Longitudinal speed of sound: theory against experiment

### SnS (Pnma)
| source | value | notes |
|---|---|---|
| PBEsol | 3.656 km/s | calculated |
| LDA | 3.783 km/s | calculated |
| PET-MAD-S 1.6 (machine-learned potential) | 3.09 km/s | calculated |
| experiment | 3715 m/s, or 3.715 km/s | ultrasonic pulse echo |

### C40 VSi2 (P6222)
| source | value | notes |
|---|---|---|
| LDA | 9.21 km/s | calculated |
| PBE | 8.96 km/s | calculated |
| MACE-MPA-0 (machine-learned potential) | 9.492 km/s | calculated |
| r2SCAN | 9.24 km/s | calculated |
| PBEsol | 9.144 km/s | calculated |
| experiment | 8.757 km/s | ultrasonic |
| experiment | 8.76 km/s | by ultrasonic measurement |

### cubic RbCdF3
| source | value | notes |
|---|---|---|
| LDA+U | 4.614 km/s | calculated |
| PBEsol | 4.379 km/s | calculated |
| r2SCAN | 4.53 km/s | calculated |
| SevenNet-0 (machine-learned potential) | 4.253 km/s | calculated |
| experiment | 4.387 km/s | cubic perovskite, 298 K, Hill average of single-crystal elastic constants, ultrasonic pulse |

### AlB2-type TiB2
| source | value | notes |
|---|---|---|
| LDA | 11.79 km/s | calculated |
| r2SCAN | 11.7 km/s | calculated |
| HSE06 | 11.94 km/s | calculated |
| PBE | 11.52 km/s | calculated |
| PBEsol | 11.68 km/s | calculated |
| experiment | 11.4 km/s | polycrystal, 293 K, evaluation of measured elastic moduli |
| experiment | 11.3 km/s | ceramic, average over several tests, plate impact tests |
| experiment | 11.21 km/s | ceramic, hot pressed, 98.5% TiB2, zero void fraction |
| experiment | 11285 m/s, or 11.285 km/s | ceramic |

### B1 YS
| source | value | notes |
|---|---|---|
| LDA | 5.958 km/s | calculated |
| AM05 | 5.786 km/s | calculated |
| r2SCAN | 5.88 km/s | calculated |
| HSE06 | 5.763 km/s | calculated |
| RPBE | 5.52 km/s | calculated |
| experiment | 5.794 km/s | single crystal, isotropic average of ultrasonic single-crystal elastic constants |
| experiment | 5.79 km/s | from the elastic constants, on a single crystal |

### half-Heusler LuNiSb
| source | value | notes |
|---|---|---|
| AM05+U | 4.346 km/s | calculated |
| r2SCAN | 4.49 km/s | calculated |
| PBE | 4.311 km/s | calculated |
| PET-OMAD-S (machine-learned potential) | 4.259 km/s | calculated |
| PBEsol | 4.451 km/s | calculated |
| experiment | 4.5 km/s | polycrystal, 295 K, ultrasonic pulse measurement |

### AlTi4N3 (P63/mmc)
| source | value | notes |
|---|---|---|
| r2SCAN | 9.47 km/s | calculated |
| experiment | 8685 m/s, or 8.685 km/s | 413 MAX phase |

### chalcostibite CuSbS2 (Pnma)
| source | value | notes |
|---|---|---|
| r²SCAN+rVV10 | 4.38 km/s | calculated |
| experiment | 3.13 km/s | single crystal, ultrasound |

### akimotoite (MgSiO3) (R-3)
| source | value | notes |
|---|---|---|
| r2SCAN | 10.1 km/s | calculated |
| PBE | 9.675 km/s | calculated |
| LDA | 10.05 km/s | calculated |
| PET-MAD-S 1.6 (machine-learned potential) | 9.982 km/s | calculated |
| PBEsol | 9.901 km/s | calculated |
| experiment | 10.11 km/s | ilmenite, 298 K, VRH aggregate from single-crystal moduli |
| experiment | 10.1 km/s | ilmenite, 298 K, isotropic average from elastic moduli |
| experiment | 10.01 km/s | Brillouin scattering |

### InGeTe3 (R-3)
| source | value | notes |
|---|---|---|
| r²SCAN+rVV10 | 2.81 km/s | calculated |
| experiment | 2.842 km/s | polycrystal |
| experiment | 2.573 km/s | polycrystal |

### perovskite CdSnO3
| source | value | notes |
|---|---|---|
| r2SCAN | 6.22 km/s | calculated |
| experiment | 6.33 km/s | perovskite structure, polycrystal |

### CsCl-type TlBr (Pm-3m)
| source | value | notes |
|---|---|---|
| LDA | 2.48 km/s | calculated |
| PBEsol | 2.314 km/s | calculated |
| PBE | 2.05 km/s | calculated |
| BEEF-vdW | 1.95 km/s | calculated |
| r2SCAN | 2.27 km/s | calculated |
| experiment | 2.13 km/s | 298 K |